We ran DFT-r2SCAN on ordered Co2Ge0.5Si0.5 (P-6m2) (keeping the Pd4GeSi lattice) and found that its net magnetization is 1.09 Bohr magnetons per atom.

When rock-salt magnesium telluride is calculated with DFT-PBEsol, the compression modulus is 50 GPa.

We ran AM05 on ordered Ta0.5Nb0.5C (P-6) (under 5 GPa pressure) and found that its N(E) within ~0.4 eV of EF is 0.535 states/eV per atom.

We ran HSE06@PBE on a 2D sheet of ordered In0.5Ga0.5S0.5Se0.5 and found that its calculated minimum direct energy gap is 2.124 eV.

We ran DFT-PBE on Sn2TiNbO6 (P4/mmm) and found that its lattice parameter along the a axis is 4.011 angstrom, its lattice parameter c is 8.023 angstrom, its calculated density is 6.101 g cm⁻³ and its mean nearest-neighbor separation is 2.140 angstrom.

When ZrTiGe2 (Pmma) (+3% shear strain between [010] and [001]) is calculated with DFT-PBEsol, the N(E) within ~0.2 eV of EF is 0.493 states/eV per atom, the energy relative to the unstrained structure is 1.729 meV per atom and the tangential stress is 0.982 GPa.

When hexagonal close-packed osmium ((0001) biaxial strain, ε = +2.25%) is calculated with DFT (LDA), the N(E) within ~0.2 eV of EF is 0.571 states/eV per atom, the Fermi-surface average of vF is 7.943 10⁵ m/s, the energy relative to the unstrained structure is 36.20 meV per atom and the mean in-plane stress σ∥ (positive = tensile) is 18.30 GPa.

We ran DFT-PBE on TaVSe5 (I4mm) and found that its N(E) within ~0.2 eV of EF is 0.700 states/eV per atom.

When CaPd5 (P6/mmm) is calculated with CHGNet 0.3.0 (machine-learned potential), the single-crystal elastic constant C44 is 26.63 GPa, the ν (Hill average) is 0.371, the polycrystalline longitudinal sound velocity is 4.110 km/s, the shear sound speed (polycrystalline) is 1.862 km/s and the ΘD (elastic) is 235.7 K.

When ZrTa2C3 (P-3m1) is calculated with optB88-vdW, the N(E) within ~0.2 eV of EF is 0.296 states/eV per atom.

In experiments on unstrained ZrP2 (Pnma), the volume is 16.69 Å³/atom (diffraction). When zirconium diphosphide (Pnma) (under uniaxial strain of +3% in the [010] direction) is calculated with MACE-MPA-0 (machine-learned potential), the mean atomic volume is 16.5 Å^3/atom.

We ran DFT (LDA) on KGaCuAs2 (P-4m2) and found that its formation energy per atom is -0.20 eV/atom.

We ran GW (G0W0@PBE) on ordered Na0.5Li0.5H (P4/mmm) ((001) biaxial strain, ε = +1%) and found that its calculated energy band gap is 5.73 eV.

We ran DFT-PBE on ScCu2InO4 (P-3m1) and found that its lattice parameter along the a axis is 3.302 angstrom, its lattice parameter c is 11.59 angstrom, its calculated density is 5.327 g cm⁻³, its mean nearest-neighbor separation is 1.927 angstrom, its minimum first-shell distance around Cu is 1.838 angstrom and its maximum first-shell bond length around copper is 1.857 angstrom.

We ran DFT-r2SCAN on ordered Cd0.5Zn0.5O (Cm) and found that its lattice parameter along the a axis is 12.50 angstrom, its unit cell dimension b is 3.395 angstrom, its lattice parameter c is 8.183 angstrom, its calculated density is 6.212 g cm⁻³, its mean nearest-neighbor separation is 2.043 angstrom and its cell angle beta (conventional cell) is 104.4 °.

In experiments on Cu (Fm-3m) at ambient pressure, the volume is 11.81 Å³/atom (diffraction). We ran GFN1-xTB (tight binding) on Cu (Fm-3m) (at 8 GPa) and found that its mean atomic volume is 12.8 Å^3/atom.

We ran MACE-MPA-0 (machine-learned potential) on IrCu2Al3 (Fmm2) and found that its lowest zone-center optical phonon frequency (negative if imaginary) is -44.96 1/cm.

When CdAl2Te4 (Fd-3m) is calculated with SCAN, the mean atomic volume is 29.2 Å^3/atom.

When WV3S4Te4 (P3m1) is calculated with rVV10, the N(E) within ~0.4 eV of EF is 0.547 states/eV per atom, the spin polarization ratio near the Fermi energy is -24.86 % and the largest atomic spin magnetic moment is 0.809 μB.

We ran SevenNet-l3i5 (machine-learned potential) on ordered Al0.75Ga0.25Sb0.5As0.5 (Pmm2) and found that its ΘD (elastic) is 262.1 K.

When ordered W0.25Mo0.75S0.75Te1.25 (Pm) ((001) biaxial strain, ε = -0.8%) is calculated with rev-vdW-DF2, the hole effective mass mh* harmonically averaged over directions is 2.371 m_e, the energy relative to the unstrained structure is 1.805 meV per atom and the mean in-plane stress σ∥ (positive = tensile) is -1.483 GPa.

When Ga3B3N4As2 (P3m1) (keeping the Ga3B3N4P2 lattice) is calculated with rev-vdW-DF2, the calculated energy band gap is 0.00 eV.

When Re2Pb (I4/mmm) is calculated with PET-OMAD-S (machine-learned potential) (remark: doubtful: the cell is unstable against strain in DFT), the single-crystal elastic constant C11 is 296.2 GPa, the single-crystal elastic constant C12 is 112.5 GPa, the single-crystal elastic constant C13 is 87.91 GPa, the single-crystal elastic constant C33 is 171.6 GPa and the single-crystal elastic constant C44 is -22.30 GPa.

We ran WC on PbSi7C8 (P3m1) (under 20 GPa pressure) and found that its calculated energy band gap is 0.00 eV.

In experiments on Co2MnGa (Fm-3m), the highest zone-centre phonon is 260 cm⁻¹ (film, room-temperature infrared reflectance and transmittance). When Heusler Co2MnGa is calculated with PET-OMat-S (machine-learned potential) (remark: without LO-TO splitting), the ω_max(Γ) is 260 1/cm.

When sodium disilicate (P4/mmm) (under biaxial strain of +1% in the (100) plane, other dimensions fixed) is calculated with MACE-MPA-0+D3(BJ) (machine-learned potential), the energy relative to the unstrained structure is 1.743 meV per atom and the mean in-plane stress σ∥ (positive = tensile) is 2.831 GPa.

When lithium calcium silicate (P3121) is calculated with optB88-vdW, the calculated energy band gap is 5.04 eV.

When NiSi (Pmmn) (at 8 GPa) is calculated with DFT-r2SCAN, the N(E) within ~0.2 eV of EF is 0.254 states/eV per atom and the Fermi-surface average of vF is 6.062 10⁵ m/s.

We ran DFT (LDA) on rock-salt HfN (Fm-3m) and found that its N(E) within ~0.2 eV of EF is 0.296 states/eV per atom and its Fermi-surface average of vF is 11.16 10⁵ m/s.

We ran DFT-PBE on ordered Hf0.6Ti0.4N (R-3m) (under uniaxial strain of -2% in the [0001] direction) and found that its mean atomic volume is 10.8 Å^3/atom.

When LiAgO (P-42m) is calculated with SevenNet-0 (machine-learned potential), the single-crystal elastic constant C44 is 3.80 GPa.

We ran DFT-r2SCAN on rock-salt BaTe (Fm-3m) (-1.2% uniaxial strain along [001]) and found that its calculated energy band gap is 1.91 eV.